Computed values

compound & space group & theory & result & measured \\
\hline
MnFeAl & P4/nmm & LDA & density of states within about 0.2 eV of the Fermi level 1.365 states/eV per atom; spin polarisation near the Fermi level 41.64 %; largest spin moment on one atom 1.026 μB & - \\
HgAlSCl & P3m1 & PET-MAD-S 1.6+D3(BJ) (machine-learned potential) & shear modulus (Hill average) 11.95 GPa; Young's modulus (Hill average) 30.59 GPa; elastic constant C11 65.68 GPa; elastic constant C12 22.27 GPa; elastic constant C13 6.01 GPa; elastic constant C33 30.26 GPa & - \\
ZnPS3 & C2/m & r2SCAN+D3(BJ) & lattice constant a 5.936 Å; lattice constant b 10.28 Å; lattice constant c 6.732 Å; density 3.254 g/cm³; mean distance to the nearest neighbour 2.131 Å; β of the conventional cell 107.0 ° & a = 5.97 Å (on the paper's own axes), density = 3.24 g/cm³ (monoclinic, calculated from X-ray cell) \\
tetragonal MgF2 & - & HSE06 & calculated smallest direct gap 9.381 eV & band gap = 12.0 eV \\